First-principles data

When hexagonal Cu₃Sn [P6₃/mmc] is calculated with MACE-MPA-0 (machine-learned potential), the GH is 33.85 GPa, the polycrystalline Young's modulus (Hill) is 91.72 GPa, the ΔE (vs. Pmmn phase) is 1.02 meV/atom, the νH is 0.355, the polycrystalline longitudinal sound velocity is 4.123 km/s and the transverse acoustic velocity vT in polycrystalline form is 1.955 km/s. Measurements on Cu3Sn (Pmmn) find a shear modulus of 41.69 GPa (293 K, from Young's modulus and Poisson's ratio measured in compression). Measurements on Cu3Sn (phase not stated) find a Poisson's ratio of 0.299 (298 K). Measurements on Cu3Sn (ε, orthorhombic, Cmcm) find a Young's modulus of 133.49 GPa.
We ran MACE-MPA-0 (machine-learned potential) on hexagonal SmY [P6₃/mmc] (remark: not the ground state) and found that its GH is 25.28 GPa, its polycrystalline Young's modulus (Hill) is 62.79 GPa, its elastic constant C11 is 75.02 GPa, its elastic constant C12 is 25.08 GPa, its elastic constant C13 is 20.95 GPa and its elastic constant C33 is 81.16 GPa.
When germanium-III is calculated with CHGNet 0.3.0 (machine-learned potential) (remark: doubtful: it relaxed to a cell whose proportions differ from the given one's by over 8%), the GH is 6.77 GPa, the polycrystalline Young's modulus (Hill) is 19.33 GPa, the ΔE (vs. P63/mmc phase) is 42.30 meV/atom, the νH is 0.427, the hardness (Vickers, empirical estimate) is 1.023 GPa and the polycrystalline longitudinal sound velocity is 3.032 km/s. Measurements on Ge (Fd-3m) find a shear modulus of 55.7 GPa (isotropic average), a Young's modulus of 131.7 GPa (298 K), a Poisson's ratio of 0.278 (close to -s12/s11, cube-axis value) and a longitudinal speed of sound of 5400 m/s (low frequency). Measurements on Ge (diamond, Fd-3m) find a Knoop hardness of 800 kgf/mm² (298 K).
We ran MACE-MPA-0+D3(BJ) (machine-learned potential) on orthorhombic Ba₂CaTi₃O₉ [Cmmm] and found that its GH is 100.3 GPa, its polycrystalline Young's modulus (Hill) is 254.4 GPa, its νH is 0.268, its polycrystalline longitudinal sound velocity is 7.679 km/s, its transverse acoustic velocity vT in polycrystalline form is 4.322 km/s and its elastic Debye temperature θD is 618.2 K.